Computed values

1. YNb6Sn6 [P6/mmm]: r2SCAN meta-GGA volume 21 Å³/atom [experimental value: volume = 20.92 Å³/atom (293 K, diffraction)]
2. CaPbHfTiO6 [I-4]: SevenNet-l3i5+D3(BJ) (machine-learned potential) volume 13 Å³/atom
3. Cr3Te [Fm-3m]: DFT-LDA volume 13 Å³/atom
4. Cd3MgZn2O6 [P31m]: GGA-PBEsol volume 14 Å³/atom
5. ordered Sn0.5Si0.5O2 [Pnc2]: GGA-PBEsol volume 10 Å³/atom
6. CrTaO4 [I4_1md]: MACE-MPA-0 (machine-learned potential) volume 11 Å³/atom
7. W4S3O5 [Cm]: PBE+D3(BJ) volume 14 Å³/atom
8. Ni3PtO8 [P-3m1]: rev-vdW-DF2 volume 10 Å³/atom
9. YSc2AlN4 [R3m]: GGA-PBEsol volume 11 Å³/atom
10. NaPb3 [Pm-3m]: r2SCAN meta-GGA volume 29 Å³/atom [experimental value: volume = 28.93 Å³/atom (diffraction)]
11. Pd2BiSb [P-6m2]: GGA-PBE volume 22 Å³/atom
12. Fe [Fm-3m]: EAM (force field) volume 12 Å³/atom [experimental value: volume = 11.58 Å³/atom (diffraction)]
13. CsI3 [Pnma]: GGA-PBE volume 54 Å³/atom [experimental value: volume = 47.45 Å³/atom (diffraction)]
14. SnCSi22 [P1]: MACE-MPA-0 (machine-learned potential) volume 20 Å³/atom
15. covellite CuS [P63/mmc]: BLYP volume 19 Å³/atom [experimental value: volume = 16.82 Å³/atom (55 K, diffraction)]
16. Ag8S3O [F-43m]: r2SCAN+D3(BJ)-ATM volume 24 Å³/atom
17. ThSe3 [P2_1/m]: r2SCAN+D3(BJ) volume 29 Å³/atom
18. C49 TiSi2 [Cmcm]: r2SCAN meta-GGA volume 14 Å³/atom [experimental value: TiSi2 (Fddd): volume = 14.14 Å³/atom (diffraction)]
19. LuAgSe2 [P2_12_12_1]: MACE-MPA-0 (machine-learned potential) volume 24 Å³/atom
20. ordered ZrGe0.5Si0.5O4 [I-4]: GGA-PBE volume 10 Å³/atom
21. ordered In0.5Ga0.5As0.125P0.875 [Pm]: GGA-PBE volume 24 Å³/atom
22. HfSiC2 [P3m1]: DFT-LDA volume 13 Å³/atom
23. ordered Ba0.5Ca0.5WO4 [I-4]: GGA-PBE volume 16 Å³/atom
24. SnPtS4 [C2/m]: vdW-DF volume 24 Å³/atom
25. ordered In0.5Ga0.5Se [P3m1]: PBE+D3(BJ) volume 27 Å³/atom
26. ordered VSe0.5S0.5 [Pmmn]: GGA-PBEsol volume 14 Å³/atom
27. Li2Ga2TeSe3 [Fmm2]: GGA-PBEsol volume 24 Å³/atom
28. CrB-type ZrSi: GGA-PBEsol volume 17 Å³/atom [experimental value: volume = 17.49 Å³/atom (diffraction)]
29. ordered In0.75Al0.25P0.5As0.5 [Pm]: PET-OMAD-S (machine-learned potential) volume 25 Å³/atom
30. rock-salt ZnO: r2SCAN meta-GGA volume 10 Å³/atom [experimental value: ZnO (P63mc): volume = 11.90 Å³/atom (293 K, diffraction)]
31. B2 TiRu [Pm-3m]: r2SCAN meta-GGA volume 14 Å³/atom [experimental value: volume = 14.47 Å³/atom (diffraction)]
32. Sc4InAlGa2N8 [P2/m]: r2SCAN meta-GGA volume 11 Å³/atom